DFT results

Compound	Symmetry	Method	Volume [Å^3/atom]	expt.
RbCuHfSe3	P21/m	r2SCAN	26.2	-
MgNiSi2	Cmcm, No. 63	r2SCAN	14.8	-
KInS2	P63/mmc, No. 194	r²SCAN+rVV10	23.6	KInS2 (C2/c): volume 27.91 Å³/atom (diffraction)
molybdenum ditelluride	P63/mmc, No. 194	HSE06+D3	22.9	volume 24.96 Å³/atom (diffraction)
ZrWMo	Imma, No. 74	r2SCAN	18.4	-
potassium ferrate	Pnma, No. 62	r²SCAN+U	16.2	-
Ti2Sn	P63/mmc, No. 194	r²SCAN+rVV10	18.0	volume 17.81 Å³/atom (diffraction)
witherite (barium carbonate)	Pnma, No. 62	HSE06	15.4	volume 15.22 Å³/atom (diffraction)
HfGeSe	P4/nmm, No. 129	r2SCAN	18.8	volume 18.61 Å³/atom (diffraction)
NaV3O7	C2, No. 5	r²SCAN+U	12.6	-
ordered PbZr0.5Ti0.5O3	R3, No. 146	r2SCAN	13.5	-
Ag2HgSiS4	I-42m	HSE06	22.6	-